At the DFT-PBE level, B2NbTa (space group P4/mmm) (on the lattice of NbTaC2) shows an average nearest-neighbor distance of 2.232 angstrom and an average distance from the B site to its 6 nearest neighbors of 2.238 angstrom.
According to DFT (r2SCAN), Ge4PbSn (space group P21) has an average distance from the Pb site to its 4 nearest neighbors of 2.732 angstrom.
According to PET-MAD-S 1.6+D3(BJ) (machine-learned potential), ClInTe (space group P63mc) has an enthalpy of formation of -0.77 eV atom⁻¹.
According to rev-vdW-DF2, C7GePb8 (space group P3m1) has an enthalpy of formation of 1.35 eV atom⁻¹.
According to PET-OMat-S (machine-learned potential), CaLaPd4Ge4 (space group C2/m) (+3% uniaxial strain along [010]) has a V/N of 19.8 Å³/atom.
According to SCAN, Ge3Pb2Si (space group Cm) has a DOS near E_F (about ±0.2 eV) of 0.098 states/eV per atom.
According to DFT (r2SCAN), In2PSb (space group P3m1) (P3m1 order with 50% unlike pairs) has a V/N of 30.3 Å³/atom.
At the PET-OMat-S (machine-learned potential) level, C2HfTa (space group R-3m) shows an enthalpy of formation of -0.86 eV atom⁻¹.
At the SevenNet-l3i5 (machine-learned potential) level, F4MgZn (space group Cmmm) shows a min. optical phonon freq. at Γ (imag. as negative) of 75.18 1/cm.
According to r2SCAN+D3(BJ), VPtSSe3 (space group P3m1) has a magnetic moment of 0.21 μB/atom.
At the optB88-vdW level, an isolated sheet of GeSSe (remark: doubtful: the gap is so narrow that the bands may be crossed or inverted) shows a calculated direct band gap of 0.641 eV.
At the PBE+U level, Li4BiCo3O8 (space group C2/m) shows a magnetic moment of 0.13 μB/atom.
At the rev-vdW-DF2 level, Se4SnW (space group P2/m) (at 1 GPa) shows a longest W bond length in the first coordination shell of 2.572 angstrom and a volumetric change of -2.613 %.
According to mBJ, CdO3Sn (space group C2/m) has a calculated direct band gap of 2.292 eV. As measured, CdO3Sn (Pnma) has an optical gap of 3.0 eV (at an unstated temperature).
At the DFT-PBE level, GeNiPtSi (space group Pm) (at 5 GPa) shows a DOS near E_F (about ±0.2 eV) of 0.350 states/eV per atom.
According to HSE06@PBE, In3Ga5Se6S2 (space group P3m1) (+2% biaxial strain in the (0001) plane) has a calculated energy band gap of 1.05 eV.
At the PET-OMAD-S (machine-learned potential) level, Ge2Si3 (space group Imm2) shows a V/N of 21.0 Å³/atom.
According to PET-OMAD-S (machine-learned potential), BInN3Sc (space group P-3m1) has an enthalpy of formation of -0.13 eV atom⁻¹.
At the DFT-PBE level, Co2Si2Y (space group I4/mmm) (on the lattice of LaCo2Si2) shows a DOS near E_F (about ±0.2 eV) of 0.607 states/eV per atom.
According to DFT (LDA), dhcp Cu (+1% uniaxial strain along [11-20]) has a V/N of 10.9 Å³/atom. Measurements on unstrained Cu (Fm-3m) find a volume of 11.50 Å³/atom (diffraction).
According to DFT-PBEsol, CsLaS2 (space group R-3m) (+1% biaxial strain in the (0001) plane) has a V/N of 31.9 Å³/atom.
At the DFT (r2SCAN) level, Ge3Si2Sn3 (space group P3m1) (-0.5% biaxial strain in the (11-20) plane) shows a calculated energy band gap of 0.00 eV.
According to GFN1-xTB (tight binding), Al2AsP (space group R3m) (-3% biaxial strain in the (0001) plane, other dimensions held) has a total energy per atom referenced to zero strain of 21.97 meV atom⁻¹ and a mean in-plane stress σ_∥ (positive = tensile) of -5.882 GPa.
At the PBE+D3(BJ) level, zinc-blende GaAs (space group F-43m) shows a Poisson's ratio from the Hill-averaged bulk and shear moduli of 0.243, an empirical-model Hv of 6.412 GPa, a longitudinal acoustic velocity (polycrystalline average) of 4.906 km/s, a transverse wave speed c_T in a polycrystalline solid of 2.859 km/s and a θ_D from elastic constants of 331.4 K. In the lab, it shows a Poisson's ratio of 0.25, a Knoop hardness of 7.5 GPa, a longitudinal speed of sound of 5.24 km/s, a transverse speed of sound of 3.35 km/s (single crystal, 300 K, piezoelectrically active shear mode) and a Debye temperature of 360 K (zinc blende, calorimetric).
According to SevenNet-0+D3(BJ) (machine-learned potential), CdO6SbTa (space group F-43m) has a min. optical phonon freq. at Γ (imag. as negative) of -238.2 1/cm.
At the PBEsol+D3(BJ) level, GeO8Si3 (space group P-4m2) (remark: doubtful: it includes the strain energy of another functional's geometry) shows an enthalpy of formation of -2.40 eV atom⁻¹.
At the PBE+D3(BJ) level, Al6P5As (space group P-4m2) (at 1 GPa) shows a calculated direct band gap of 1.429 eV.
According to DFT (r2SCAN), Cd2GeLi (space group F-43m) (at 3 GPa) has a DOS near E_F (about ±0.2 eV) of 0.342 states/eV per atom and an average band velocity magnitude at E_F of 10.04 10⁵ m/s.
According to DFT (LDA), CeCsO2 (space group P4/mmm) (+2% uniaxial strain along [001]) has a mean strain normal to the load axis of -0.191 %.
At the PET-OMat-S (machine-learned potential) level, C3TaTi2 (space group Immm) shows an enthalpy of formation of -0.86 eV atom⁻¹.
At the revPBE level, FS3ScSr2 (space group I4mm) (at 4.5 GPa) (remark: doubtful) shows an electron effective mass m* of 0.35 m_e.
According to DFT-PBE, AsClMn2 (space group P4mm) (+2.4% biaxial strain in the (001) plane, other dimensions held) has a largest local magnetic moment (spin contribution) of 4.172 μB.